Task: estimate the OFR2 result for ZrV2SeS5 (space group Cm).
Answer: electronic DOS in a window of about ±0.2 eV centered on the Fermi energy 0.452 states/eV per atom, spin polarization ratio near the Fermi energy 87.31 % and maximum site-projected spin moment 1.137 μB

Q: What does MACE-MPA-0 (machine-learned potential) give for GeSe (space group P63/mmc) (+1.2% biaxial strain in the (10-10) plane)?
A: The mean atomic volume is 23.4 A^3/atom.
Experimentally, unstrained GeSe (Pnma) has a volume of 22.57 Å³/atom (diffraction).